Computed values

wurtzite ZnS by DFT-r2SCAN → rigidity modulus 35 GPa, modulus of elasticity in tension 92 GPa; vs experiment: shear modulus = 33.3 GPa (single crystal), Young's modulus = 87.3 GPa (single crystal)
intermetallic K3PdHg2 (space group Pnma, #62) by DFT-r2SCAN → rigidity modulus 7 GPa, modulus of elasticity in tension 17 GPa
RuH (space group Fm-3m) by DFT-r2SCAN → rigidity modulus 178 GPa, modulus of elasticity in tension 446 GPa
Hg8Sr8SeS15 (space group P1, #1) by DFT-r2SCAN → rigidity modulus 8 GPa, modulus of elasticity in tension 21 GPa
ZnBaB2O5 (space group C2, #5) by DFT-r2SCAN → rigidity modulus 25 GPa, modulus of elasticity in tension 66 GPa
Zr2AuIn (space group P4/mmm) by DFT-r2SCAN → rigidity modulus 45 GPa, modulus of elasticity in tension 121 GPa
Zr2Be2Pb (space group P4/mbm) by DFT-r2SCAN → rigidity modulus 79 GPa, modulus of elasticity in tension 193 GPa
KHCO3 (space group P21/c) by r²SCAN+rVV10 → rigidity modulus 12 GPa, modulus of elasticity in tension 31 GPa
PdPtGe2 (space group P21/m) by DFT-r2SCAN → rigidity modulus 60 GPa, modulus of elasticity in tension 158 GPa
bridgmanite (MgSiO3) (space group Pnma) by DFT-r2SCAN → rigidity modulus 177 GPa, modulus of elasticity in tension 432 GPa; vs experiment: shear modulus = 184.2 GPa (bridgmanite); MgSiO3 (phase not stated): Young's modulus = 90 GPa (ceramic)
InTeS2 (space group R-3m, #166) by r²SCAN+rVV10 → rigidity modulus 10 GPa, modulus of elasticity in tension 29 GPa
A-site-ordered perovskite Mn4Cu3CaO12 by DFT-r2SCAN → rigidity modulus 136 GPa, modulus of elasticity in tension 341 GPa
beta-Sn3Co by DFT-r2SCAN → rigidity modulus 47 GPa, modulus of elasticity in tension 109 GPa; vs experiment: Sn3Co (phase not stated): Young's modulus = 98 GPa
barium gallium selenide BaGa2Se4 (space group Cccm, #66) by DFT-r2SCAN → rigidity modulus 17 GPa, modulus of elasticity in tension 43 GPa
neodymium telluride Nd3Te2 (space group Pnma, #62) by DFT-r2SCAN → rigidity modulus 32 GPa, modulus of elasticity in tension 82 GPa
intermetallic Hf6RuPb2 (space group P-62m, #189) by DFT-r2SCAN → rigidity modulus 49 GPa, modulus of elasticity in tension 129 GPa
yttrium zirconium nitride Y3Zr2N4 (space group P-3m1, #164) by DFT-r2SCAN → rigidity modulus 75 GPa, modulus of elasticity in tension 194 GPa
GeF3 (space group Fm-3m, #225) by DFT-r2SCAN → rigidity modulus 19 GPa, modulus of elasticity in tension 53 GPa
cobalt germanide CoGe2 (space group Cmce, #64) by DFT-PBEsol → rigidity modulus 76 GPa, modulus of elasticity in tension 194 GPa
magnesium nickel oxide MgNi4O6 (space group Cmcm, #63) by DFT-r2SCAN → rigidity modulus 79 GPa, modulus of elasticity in tension 209 GPa
intermetallic LiLaBi2 (space group P4/nmm, #129) by r²SCAN+rVV10 → rigidity modulus 25 GPa, modulus of elasticity in tension 64 GPa
intermetallic MgPd6Cu2 (space group P42/mnm, #136) by DFT-r2SCAN → rigidity modulus 50 GPa, modulus of elasticity in tension 136 GPa
Ti2VIn (space group Cmcm) by DFT-r2SCAN → rigidity modulus 58 GPa, modulus of elasticity in tension 146 GPa
cerium nickel nitride Ce2NiN3 (space group Immm, #71) by DFT-r2SCAN → rigidity modulus 97 GPa, modulus of elasticity in tension 249 GPa